Formula & Space group & Case & Theory & Remark & Result & experiment \\
\hline
OSe2VY & C2/m & at 600 K & r2SCAN & - & cutoff frequency for 50% of the phonon heat transport in 100 nm grains 69 1/cm; cutoff frequency for 90% of the phonon heat transport in 100 nm grains 166 1/cm & - \\
ordered Sn0.75Ge0.25 & P-4m2 & - & PBEsol + SOC & - & resistivity ρ at 300 K 23.0 μΩ·cm & - \\
CNTh & C2/m & conduction-band electrons & HSE06 + SOC & - & thermopower at room temperature for a doping level of 1e+18 cm⁻³ -662 uV/K; thermopower at room temperature for a doping level of 1e+19 cm⁻³ -463 uV/K; thermopower at room temperature for a doping level of 1e+20 cm⁻³ -264 uV/K; thermopower at room temperature for a doping level of 1e+21 cm⁻³ -71 uV/K & - \\
brannerite-type MnO6V2 & - & - & r2SCAN+U & - & Mn root mean square displacement (1D RMSD) at 0 K 0.047 Å; V root mean square displacement (1D RMSD) at 0 K 0.038 Å; O root mean square displacement (1D RMSD) at 0 K 0.059 Å & - \\
Au2BaGeSSe3 & P1 & - & r2SCAN & - & refractive index with the optical electric field at polar angle 34° from the z-axis and azimuthal angle −90° from the x-axis 2.497; refractive index with the optical electric field at polar angle 57° from the z-axis and azimuthal angle 99° from the x-axis 2.640; refractive index with the optical electric field at polar angle 86° from the z-axis and azimuthal angle 6° from the x-axis 2.837 & - \\
F6MgNi & R-3 & - & r2SCAN+U & - & maximum polar LO phonon wavenumber 715 1/cm & - \\
ordered W0.5Mo0.5Se2 & P-6m2 & - & r2SCAN & - & Kurtz–Perry effective second-harmonic generation coefficient d_KP 8.23 pm/V; maximum second-order NLO coefficient d for co-polarized fundamental and SH waves 11.9 pm/V; Miller coefficient 0.006 pm/V & - \\
KCu2NbS4 & Ama2 & - & r2SCAN & - & K root mean square displacement (1D RMSD) at 0 K 0.084 Å; Cu root mean square displacement (1D RMSD) at 0 K 0.053 Å; Nb root mean square displacement (1D RMSD) at 0 K 0.038 Å; S root mean square displacement (1D RMSD) at 0 K 0.058 Å & - \\
As4HfNi3PdZr2 & Pm & free holes & r2SCAN + SOC & The undoped crystal's own electrons and holes change the coefficient by 10 μV/K or more up to 10²¹ per cm³ at 300 K, up to 10²¹ at 600 K and up to 10²¹ at 900 K, and the second set's often at heavier doping and lower temperature too. Those values, of which some even have their sign reversed, hang on the overlap, and on giving electrons and holes the same relaxation time. r2SCAN can close a real gap. HSE06 gives these bands no gap & thermopower at room temperature for a doping level of 1e+18 cm⁻³ -1 uV/K; thermopower at room temperature for a doping level of 1e+19 cm⁻³ -1 uV/K; thermopower at room temperature for a doping level of 1e+20 cm⁻³ 2 uV/K; thermopower at room temperature for a doping level of 1e+21 cm⁻³ 17 uV/K & - \\
P2Pd3S2Se6 & P-3m1 & - & r2SCAN + SOC & The undoped crystal's own electrons and holes change the coefficient by 10 μV/K or more up to 10¹⁸ per cm³ at 900 K, and the second set's often at heavier doping and lower temperature too. Those values hang on the gap, and on giving electrons and holes the same relaxation time. r2SCAN usually makes a gap too narrow. HSE06 gives these bands a gap of 2.07 eV & intrinsic conductivity normalised by the relaxation time τ at 900 K 0.0022 ×10¹⁸ per Ω m s & - \\
ErPd3S4 & Pm-3n & - & r2SCAN & - & resistivity ρ at 300 K 97.0 μΩ·cm & - \\
orthorhombic CuGeO3 & Pmma & - & r2SCAN+rVV10 & - & pressure dependence ∂ν_i/∂P of the highest-frequency vibration 0.4 cm-1/GPa; Grueneisen coefficient of the highest-lying vibrational mode 0.02; lowest mode gamma of vibrations at 50 cm-1 or higher -1.02; incompressibility 48 GPa & bulk modulus = 40 GPa (energy-dispersive synchrotron X-ray diffraction) \\
Ga2Te3 & Imm2 & - & r2SCAN+rVV10 and r2SCAN & signs depend on the cell's orientation & piezoelectric stress coefficient e15 0.14 C/m²; piezoelectric stress coefficient e24 0.18 C/m²; piezoelectric stress coefficient e31 0.12 C/m²; piezoelectric stress coefficient e32 0.16 C/m²; piezoelectric stress coefficient e33 0.13 C/m² & - \\
Al3Fe & P4_2/mnm & conduction-band electrons & r2SCAN + SOC & The undoped crystal's own electrons and holes change the coefficient by 10 μV/K or more up to 10¹⁸ per cm³ at 300 K, up to 10²⁰ at 600 K and up to 10²⁰ at 900 K, and the second set's often at heavier doping and lower temperature too. Those values, of which some even have their sign reversed, hang on the gap, and on giving electrons and holes the same relaxation time. HSE06 gives these bands a gap of 0.65 eV & largest ratio of power factor to scattering time at room temperature 7.1 ×10¹⁰ W/(m K² s); largest ratio of power factor to scattering time at 600 K 23 ×10¹⁰ W/(m K² s); largest ratio of power factor to scattering time at 900 K 39 ×10¹⁰ W/(m K² s) & - \\
AuGeS3Y & Pnma & at 300 K & r2SCAN & - & cutoff frequency for 50% of the phonon heat transport in 100 nm grains 56 1/cm; cutoff frequency for 90% of the phonon heat transport in 100 nm grains 226 1/cm & - \\
Ca2Ag3RuO6 & C2/m & at 600 K & r2SCAN & - & phonon frequency below which 50% of the heat is carried 110 1/cm; phonon frequency below which 90% of the heat is carried 239 1/cm & - \\
BKO8S2 & P4/ncc & - & r2SCAN & - & K root mean square displacement (1D RMSD) at 0 K 0.064 Å; B root mean square displacement (1D RMSD) at 0 K 0.055 Å; S root mean square displacement (1D RMSD) at 0 K 0.044 Å; O root mean square displacement (1D RMSD) at 0 K 0.062 Å & - \\
orthorhombic CdCu2GeS4 & - & - & r2SCAN + SOC & The undoped crystal's own electrons and holes change the coefficient by 10 μV/K or more up to 10¹⁹ per cm³ at 900 K, and the second set's often at heavier doping and lower temperature too. Those values hang on the gap, and on giving electrons and holes the same relaxation time. r2SCAN usually makes a gap too narrow. HSE06 gives these bands a gap of 1.67 eV & σ_a/τ (undoped, 600 K) 0.0020 ×10¹⁸ per Ω m s; σ_a/τ (undoped, 900 K) 0.051 ×10¹⁸ per Ω m s; ratio of b-axis electrical conductivity to relaxation time at 600 K without doping 0.0017 ×10¹⁸ per Ω m s; ratio of b-axis electrical conductivity to relaxation time at 900 K without doping 0.044 ×10¹⁸ per Ω m s; intrinsic c-axis conductivity per unit relaxation time (σ_c/τ) at T = 600 K 0.0020 ×10¹⁸ per Ω m s; intrinsic c-axis conductivity per unit relaxation time (σ_c/τ) at T = 900 K 0.052 ×10¹⁸ per Ω m s & - \\
AlZrSbO6 & P42nm & electrons & HSE06 + SOC & - & thermopower at 900 K for a doping level of 1e+18 cm⁻³ -660 uV/K; thermopower at 900 K for a doping level of 1e+19 cm⁻³ -463 uV/K; thermopower at 900 K for a doping level of 1e+20 cm⁻³ -271 uV/K; thermopower at 900 K for a doping level of 1e+21 cm⁻³ -118 uV/K & - \\
Br2Cu & C2/m & - & r2SCAN+rVV10 & - & phonon free energy at 50 K 22 meV/atom; phonon free energy at 100 K 15 meV/atom; phonon free energy at 200 K -13 meV/atom; phonon free energy at 298 K -52 meV/atom; phonon free energy at 600 K -215 meV/atom; phonon free energy at 1000 K -491 meV/atom & - \\
BiF5K2 & Pnma & - & HSE06 & - & ε_∞ 2.27; n 1.51; birefringence δ 0.054; reflectivity below the band gap 0.041; high-frequency polarizability α_∞ 9.89 Å³ per formula unit & - \\
AgHfS4Sc & Imma & free holes & HSE06 + SOC & - & peak τ-scaled power factor σS²/τ at room temperature under the constraint abs(S) ≥ 100 μV K⁻¹ 8.6 ×10¹⁰ W/(m K² s) & - \\
AlB12C2 & Cm & - & r2SCAN and HSE06 & - & elastic constant C11 499 GPa; elastic constant C12 55.8 GPa; elastic constant C13 93.6 GPa; elastic constant C22 575 GPa; elastic constant C23 100 GPa; elastic constant C33 534 GPa & - \\
SrPb2O2Se & P21/m & at 300 K & r2SCAN & - & cutoff frequency for 50% of the phonon heat transport in 100 nm grains 47 1/cm; cutoff frequency for 90% of the phonon heat transport in 100 nm grains 437 1/cm & - \\
CaN2Sn2 & R-3m & at 600 K & r2SCAN+rVV10 & - & median mean free path of heat carriers 17 nm; median velocity of the phonons responsible for heat conduction 2.6 km s⁻¹; median lifetime of the phonons responsible for heat conduction 5.3 ps & - \\
ordered Ba0.2Sr0.8Te & I4/mmm & at 300 K & r2SCAN+rVV10 & - & a-axis κ_ph within one 100 nm crystallite 5.6 W/(m K); grain-interior phonon thermal conductivity parallel to b at 100 nm grain size 5.6 W/(m K); κ_L ∥ c (within one 100 nm grain) 2.9 W/(m K) & - \\
ordered ZnTe0.5S0.5 & Cm & at 600 K & r2SCAN & - & cutoff frequency for 50% of the phonon heat transport in 100 nm grains 48 1/cm; cutoff frequency for 90% of the phonon heat transport in 100 nm grains 97 1/cm & - \\
RhSbP & P21/c & holes & r2SCAN + SOC & The undoped crystal's own electrons and holes change the coefficient by 10 μV/K or more up to 10¹⁸ per cm³ at 600 K and up to 10¹⁹ at 900 K, and the second set's often at heavier doping and lower temperature too. Those values hang on the gap, and on giving electrons and holes the same relaxation time. r2SCAN usually makes a gap too narrow. HSE06 gives these bands a gap of 0.71 eV & thermopower at 900 K for a doping level of 1e+18 cm⁻³ 138 uV/K; thermopower at 900 K for a doping level of 1e+19 cm⁻³ 258 uV/K; thermopower at 900 K for a doping level of 1e+20 cm⁻³ 295 uV/K; thermopower at 900 K for a doping level of 1e+21 cm⁻³ 133 uV/K & - \\
DyVO4 & I41/amd & at 300 K & r2SCAN & - & a-axis κ_ph within one 100 nm crystallite 5.1 W/(m K); grain-interior phonon thermal conductivity parallel to b at 100 nm grain size 5.1 W/(m K); κ_L ∥ c (within one 100 nm grain) 6.7 W/(m K) & - \\
La2O7Zr2 & Cmc2_1 & free holes & r2SCAN + SOC & The holes are so heavy that they may hop rather than move in bands, which the calculation assumes & thermopower at 600 K for a doping level of 1e+18 cm⁻³ 820 uV/K; thermopower at 600 K for a doping level of 1e+19 cm⁻³ 622 uV/K; thermopower at 600 K for a doping level of 1e+20 cm⁻³ 424 uV/K; thermopower at 600 K for a doping level of 1e+21 cm⁻³ 229 uV/K & - \\
Au2BaSe4Sn & C222_1 & - & r2SCAN and r2SCAN+rVV10 & - & ε_∞ 8.11; ε_0 − ε_∞ 5.02; n 2.85; birefringence δ 0.475; reflectivity below the band gap 0.231; high-frequency polarizability α_∞ 37.8 Å³ per formula unit & - \\
FeO7P2 & P2_1/m & - & r2SCAN+U & - & total magnetic moment per atom 0.60 μ_B/atom & - \\